Simulation summary

According to AM05, Ge3Si5 (Cmm2) has a calculated bandgap energy of 0.34 eV. According to GW (G0W0@PBE), wurtzite boron nitride (-1.6% uniaxial strain along [11-20]) has a calculated smallest direct gap of 10.25 eV. In experiments on BN (hexagonal (layered), P63/mmc), the smallest direct gap is 6.42 eV (film, 300 K, photocurrent excitation spectroscopy). At the DFT-r2SCAN level, 4H-Ag (P63/mmc) (+4.5% shear strain between [0001] and [11-20]) shows a calculated bandgap energy of 0.00 eV. When unstrained Ag (Fm-3m) is measured, the band gap is 0 eV (a metal, no gap). At the PBE+D3(BJ) level, NbSnReWS8 (Pmm2) shows a near-Fermi-level density of states (DOS, window half-width ≈ 0.4 eV) of 0.367 states/eV per atom.